DFT results

| compound | case | method | remark | result | experiment |
|---|---|---|---|---|---|
| 2H β-GaSe | Co_Se defect, 1 of 16 replaced | optPBE-vdW | doubtful | computed maximum bandgap in the neighbourhood of the Fermi energy 0.242 eV | undoped GaSe (P63/mmc): band gap = 2.0 eV |
| BaSi2-type BaGe₂ | - | HSE06 | - | computed maximum bandgap in the neighbourhood of the Fermi energy 1.110 eV; computed energy gap between occupied and unoccupied states 1.110 eV | band gap = 1.0 eV (orthorhombic) |